At the r2SCAN meta-GGA level, orthorhombic Zn<sub>2</sub>CuPd<sub>2</sub>Na (#65) shows a shear modulus μ of 41.7 GPa and a Young modulus of 109 GPa.
At the HSE06 hybrid DFT level, UO2(OH) (Pna21) shows a calculated direct band gap of 3.72 eV.
According to r2SCAN meta-GGA, tetragonal ZrLaGe (#139) (non-spin-polarized) has a ΔE<sub>f</sub> of -0.72 eV per atom.
According to DFT (PBE), orthorhombic IrHoB<sub>2</sub> (#62) has a V/N of 12.5 A^3/atom.
According to HSEsol, monoclinic AgI (#8) has a V/N of 33.4 A^3/atom. Experimentally, AgI (P6mm) has a volume of 34.45 Å³/atom (diffraction).
At the r2SCAN+rVV10 level, NdSn2Sb2 (P4/nmm) shows a density of 7.26 g/cm3 and an electronic DOS g(E<sub>F</sub>) of 0.486 per eV per atom.
At the r2SCAN+rVV10 level, monoclinic ordered KI<sub>0.8</sub>Br<sub>0.2</sub> (#12) shows a density of 3.15 g/cm3, an energy relative to the most stable decomposition products of 4 meV atom⁻¹ and an atomization energy per atom of 2.94 eV per atom.
According to r2SCAN meta-GGA, tetragonal LaTlLi<sub>2</sub>O<sub>4</sub> (#121) has a density of 6.72 g/cm3.
According to r2SCAN+rVV10, triclinic Cs<sub>3</sub>SbS<sub>2</sub>F<sub>4</sub> (#1) has a magnetization M of 0.00 μ_B/atom.
According to r2SCAN+U, Li3VO4 (Cmcm) has a density of 2.59 g/cm3 and an energy relative to the most stable decomposition products of 12 meV atom⁻¹.
At the r2SCAN meta-GGA level, MgTiIrAl (F-43m) shows a magnetization M of 0.00 μ_B/atom.
At the r2SCAN meta-GGA level, hexagonal Nb<sub>2</sub>NaO<sub>4</sub> (#187) shows a ΔE<sub>f</sub> of -2.55 eV per atom.
According to r2SCAN+U, PbNi3O6 (P-31m) has a V/N of 11.9 A^3/atom.
At the diffusion Monte Carlo on cohesion (with LDA's fixed nodes) level, monoclinic ClOF (#9) shows a DMC atomization energy per atom of 1.75 eV per atom.
According to an independent-particle absorption spectrum (r2SCAN, shifted to HSE06's gap), triclinic Bi<sub>2</sub>GeTeO<sub>8</sub> (#2) (gap: HSE06, wavelength: 589, thickness: 500) has a calculated blueshift of the optical absorption onset from the electronic band gap of 0.32 eV, a variation of the optical absorption onset with polarisation of 0.39 eV, an optical absorption coefficient α at 589 nm of 0.00 per μm, a maximum theoretical power conversion efficiency (PCE) of a solar absorber layer 500 nm thick of 0.0 %, a refractive index at a wavelength of 589 nm of 2.25 and a Δn(589 nm) of 0.082.
At the r2SCAN+D4 level, tetragonal UOI (#129) shows a density of 8.32 g/cm3.
At the DFT (PBE) level, Cs4SrSb2 (I-42d) shows a ΔE<sub>f</sub> of -0.50 eV per atom.
According to r2SCAN meta-GGA, T2-phase Nb<sub>5</sub>GeB<sub>2</sub> has a magnetization M of 0.00 μ_B/atom.
According to r2SCAN meta-GGA, hexagonal AuLiF<sub>2</sub> (#194) has a calculated direct band gap of 2.86 eV.
At the an optimally tuned hybrid (PBE-based, with a spin-orbit correction) level, SnTa2O6 (C2/c) shows a calculated difference between the minimum direct gap and the fundamental gap with the optimally tuned hybrid functional of 0.03 eV.
At the r2SCAN+rVV10 level, tetragonal PtBiI (#131) shows a B<sub>0</sub> of 31 GPa.
According to r2SCAN meta-GGA, FeNiSb2 (Pmma) has a calculated band gap E<sub>g</sub> of 0.00 eV.
At the r2SCAN meta-GGA level, rhombohedral V<sub>2</sub>NbKO<sub>8</sub> (#148) (non-spin-polarized) shows a shear modulus μ of 21 GPa and a Young modulus of 46 GPa.
According to HSE06 with spin-orbit coupling, tetragonal InCu<sub>2</sub>TlSe<sub>4</sub> (#121) has a calculated band gap E<sub>g</sub> of 0.07 eV.
At the r2SCAN meta-GGA level, hexagonal HfLiSe<sub>2</sub> (#194) shows a magnetization M of 0.21 μ_B/atom.
According to DFT (PBE), tetragonal PtPrSi (#109) has a density of 9.22 g/cm3, an energy relative to the most stable decomposition products of -79 meV atom⁻¹ and an electronic DOS g(E<sub>F</sub>) of 0.75 per eV per atom.
At the r2SCAN meta-GGA level, rhombohedral Li<sub>3</sub>SCl (#160) shows a V/N of 17.5 A^3/atom.
According to HSE06 hybrid DFT, monoclinic NaO<sub>4</sub> (#12) has a calculated band gap E<sub>g</sub> of 1.43 eV.
According to HSE06 hybrid DFT, Bi2GaTe3Cl3 (P31m) has a calculated direct band gap of 2.36 eV and a calculated E<sub>gap</sub> with SO coupling of 1.47 eV.
At the r2SCAN meta-GGA level, hexagonal CrLa<sub>3</sub>As<sub>5</sub> (#193) shows a calculated band gap E<sub>g</sub> of 0.00 eV.
At the r2SCAN meta-GGA level, monoclinic Zr<sub>2</sub>MgKF<sub>11</sub> (#8) shows a calculated direct band gap of 7.16 eV.
At the r2SCAN meta-GGA level, tetragonal Ir<sub>4</sub>RhCo<sub>2</sub>Fe (#139) shows a ΔE<sub>f</sub> of -0.01 eV per atom.